Simulation summary

Within vdW-DF, a free-standing 2D crystal of indium telluride (InTe) [R3m] (1 layer) is found to have an ionization potential (IP) of 5.42 eV.

Within DFT-PBE, In_{Au} in C15 NaAu2 (1 in 16) is found to have a length of lattice vector a of 7.967 Å, a mean dopant–neighbour distance over the 6 closest atoms of 2.801 Å and a relative variation of the volume per atom of 1.170 %.

As measured, Ga1.5Al0.5O3 (alloy, monoclinic beta, C2/m) has a band gap of 5.15 eV (film, XPS energy loss onset). ordered Ga1.5Al0.5O3 [Cm] was studied in revPBE+D3(BJ), where its calculated largest energy gap near the Fermi level equals 2.885 eV and its calculated highest occupied to lowest unoccupied eigenvalue gap equals 2.885 eV.

Within DFT-PBEsol, Va_{C}× in siderite (FeCO3) [R-3c] (30-atom cell, from the pure elements) (remark: doubtful) is found to have an E_f of 2.20 eV.